First-principles data

Calculations on CoRhSi (Cmcm) with r2SCAN meta-GGA yield a largest atomic moment of 1.54 μB, a magnetisation of 0.00 T, a size of the spin polarisation at Fermi level of 0.00 % and a lead of parallel spins over the best other order of -68 meV per magnetic atom.
With r2SCAN+rVV10, we obtain for trigonal indium vanadium telluride (In2V2Te5) (P3m1, no. 156) a largest atomic moment of 2.55 μB, a magnetisation of 0.00 T, a size of the spin polarisation at Fermi level of 30 % and a lead of parallel spins over the best other order of -67 meV per magnetic atom.
Calculations on BaCaPd2O5 (R3) with r2SCAN meta-GGA yield a largest atomic moment of 0.12 μB, a magnetisation of 0.00 T, a size of the spin polarisation at Fermi level of 78 % and a lead of parallel spins over the best other order of 6 meV per magnetic atom.
Calculations on tetragonal Mn2FeCo intermetallic (P4/nmm, no. 129) with r2SCAN meta-GGA yield a largest atomic moment of 3.40 μB, a magnetisation of 0.00 T, a size of the spin polarisation at Fermi level of 0.00 % and a lead of parallel spins over the best other order of -98 meV per magnetic atom.
Calculations on monoclinic gadolinium tin oxide (Gd2SnO5) (P2_1/c, no. 14) with r2SCAN+rVV10 (remark: the magnetic order is undecided) yield a largest atomic moment of 6.84 μB, a magnetisation of 0.00 T and a lead of parallel spins over the best other order of -2 meV per magnetic atom.
Calculations on monoclinic Ir2AsO5 (P2_1/c, no. 14) with r2SCAN+rVV10 (remark: the magnetic order is undecided) yield a largest atomic moment of 0.18 μB, a magnetisation of 0.03 T, a size of the spin polarisation at Fermi level of 15 % and a lead of parallel spins over the best other order of 0.0 meV per magnetic atom.
Calculations on orthorhombic copper rhodium titanium oxide (Cu2RhTiO6) (Pnn2, no. 34) with r2SCAN meta-GGA (remark: the magnetic order is undecided) yield a largest atomic moment of 0.09 μB, a magnetisation of 0.00 T and a lead of parallel spins over the best other order of 0.0 meV per magnetic atom.
With r2SCAN meta-GGA, we obtain for Mn3Fe2Pt3 (R-3m) (remark: the magnetic order is undecided) a largest atomic moment of 3.84 μB, a magnetisation of 0.00 T, a size of the spin polarisation at Fermi level of 0.00 % and a lead of parallel spins over the best other order of -41 meV per magnetic atom.
Calculations on hexagonal barium chromium osmium oxide (Ba2CrOsO6) (P6_3mc, no. 186) with r2SCAN meta-GGA yield a largest atomic moment of 2.19 μB and a magnetisation of 0.00 T.
Calculations on Ti5Mn2In3 (P4/mmm) with r2SCAN meta-GGA yield a largest atomic moment of 2.50 μB, a magnetisation of 0.00 T, a size of the spin polarisation at Fermi level of 0.00 % and a lead of parallel spins over the best other order of -6 meV per magnetic atom.
With r2SCAN meta-GGA, we obtain for monoclinic ordered FeGa1.5Al2.5 (P2_1, no. 4) a largest atomic moment of 0.96 μB, a magnetisation of 0.01 T and a size of the spin polarisation at Fermi level of 6 %.
Calculations on monoclinic FePdPt intermetallic (C2/m, no. 12) with r2SCAN meta-GGA yield a largest atomic moment of 3.48 μB, a magnetisation of 1.12 T, a size of the spin polarisation at Fermi level of 52 % and a lead of parallel spins over the best other order of 44 meV per magnetic atom.
Calculations on monoclinic niobium molybdenum oxide (Nb2MoO6) (P2_1/c, no. 14) with r2SCAN meta-GGA yield a largest atomic moment of 1.01 μB and a lead of parallel spins over the best other order of -16.8 meV per magnetic atom.
Calculations on triclinic bismuth nickel oxide (Bi3NiO6) (P1, no. 1) with r2SCAN+U+rVV10 (remark: the magnetic order is undecided) yield a largest atomic moment of 1.68 μB, a magnetisation of 0.05 T and a lead of parallel spins over the best other order of -1 meV per magnetic atom.
Calculations on orthorhombic cesium chromium osmium oxide (CsCr2OsO6) (Cmcm, no. 63) with r2SCAN+U (remark: the magnetic order is undecided) yield a largest atomic moment of 2.42 μB, a magnetisation of 0.00 T and a lead of parallel spins over the best other order of -46 meV per magnetic atom.
Calculations on Ru2VO7 (Pnma) with r2SCAN+rVV10 yield a largest atomic moment of 0.95 μB, a magnetisation of 0.00 T, a size of the spin polarisation at Fermi level of 0.00 % and a lead of parallel spins over the best other order of -80 meV per magnetic atom.
Calculations on cubic MnGa4 intermetallic (Im-3m, no. 229) with r2SCAN meta-GGA yield a largest atomic moment of 1.90 μB, a magnetisation of 0.00 T, a size of the spin polarisation at Fermi level of 0.00 % and a lead of parallel spins over the best other order of -148 meV per magnetic atom. Experiment gives it an ordered moment of 0.8 μB (for Mn, at 1.5 K, by neutron powder diffraction, on a polycrystal).
Calculations on orthorhombic strontium cobalt nitride (SrCoN) (Cmcm, no. 63) with r2SCAN meta-GGA yield a largest atomic moment of 1.51 μB, a magnetisation of 0.00 T and a lead of parallel spins over the best other order of -5 meV per magnetic atom.
With r2SCAN meta-GGA, we obtain for triclinic gadolinium zirconium oxide (GdZrO4) (P1, no. 1) (remark: the magnetic order is undecided) a largest atomic moment of 6.86 μB, a magnetisation of 0.00 T and a lead of parallel spins over the best other order of -2 meV per magnetic atom.
With r2SCAN meta-GGA, we obtain for cubic vanadium ruthenium silicide (VRu4Si3) (Im-3m, no. 229) (remark: the magnetic order is undecided) a largest atomic moment of 1.00 μB, a magnetisation of 0.12 T, a size of the spin polarisation at Fermi level of 100 % and a lead of parallel spins over the best other order of 1 meV per magnetic atom.
Calculations on monoclinic manganese tin vanadium oxide (MnSnVO6) (P2/c, no. 13) with r2SCAN+U (remark: the magnetic order is undecided) yield a largest atomic moment of 4.00 μB, a magnetisation of 0.49 T and a lead of parallel spins over the best other order of 0.0 meV per magnetic atom.
Calculations on rhombohedral Li2MgTi3Sb2Te3 (R3m, no. 160) with r2SCAN meta-GGA yield a largest atomic moment of 1.24 μB, a magnetisation of 0.00 T, a size of the spin polarisation at Fermi level of 0.00 % and a lead of parallel spins over the best other order of -55 meV per magnetic atom.
Calculations on orthorhombic NiTeO4 (Pnc2, no. 30) with PBE0 yield a largest atomic moment of 1.72 μB, a magnetisation of 0.00 T and a lead of parallel spins over the best other order of -10 meV per magnetic atom.
Calculations on orthorhombic cobalt copper germanide (Co2CuGe3) (P2_12_12_1, no. 19) with r2SCAN meta-GGA yield a largest atomic moment of 0.74 μB, a magnetisation of 0.12 T, a size of the spin polarisation at Fermi level of 33 % and a lead of parallel spins over the best other order of 17 meV per magnetic atom.
With r2SCAN meta-GGA, we obtain for Cu2ZrRuO6 (P21) a largest atomic moment of 1.05 μB and a magnetisation of 0.00 T.
With r2SCAN meta-GGA, we obtain for full-Heusler Co2HfSi a largest atomic moment of 1.18 μB, a magnetisation of 0.45 T, a size of the spin polarisation at Fermi level of 100 % and a lead of parallel spins over the best other order of 146 meV per magnetic atom.
With r2SCAN meta-GGA, we obtain for Ca2TiF6 (P-1) (remark: the magnetic order is undecided) a largest atomic moment of 1.35 μB, a magnetisation of 0.04 T and a lead of parallel spins over the best other order of -39 meV per magnetic atom.
With r2SCAN+U, we obtain for BaFe2O4 (Cmc21) a largest atomic moment of 3.67 μB, a magnetisation of 0.00 T and a lead of parallel spins over the best other order of -313 meV per magnetic atom. When it is measured, the ordered moment is 4.58 μB (for Fe).
Calculations on orthorhombic CdCr2SeS3 (Imm2, no. 44) with HSE06 hybrid DFT yield a largest atomic moment of 2.90 μB and a magnetisation of 0.49 T.
Calculations on orthorhombic cobalt germanide (Co7Ge) (Cmcm, no. 63) with r2SCAN meta-GGA yield a largest atomic moment of 1.96 μB, a magnetisation of 1.64 T, a size of the spin polarisation at Fermi level of 65 % and a lead of parallel spins over the best other order of 138.7 meV per magnetic atom.
Calculations on orthorhombic copper nickel oxide (CuNi3O6) (Cmmm, no. 65) with r2SCAN meta-GGA yield a largest atomic moment of 0.67 μB, a magnetisation of 0.12 T and a size of the spin polarisation at Fermi level of 67 %.
With r2SCAN+U, we obtain for monoclinic barium vanadium oxide (BaV10O17) (C2/c, no. 15) (remark: the magnetic order is undecided) a largest atomic moment of 1.48 μB, a magnetisation of 0.38 T and a lead of parallel spins over the best other order of -19 meV per magnetic atom.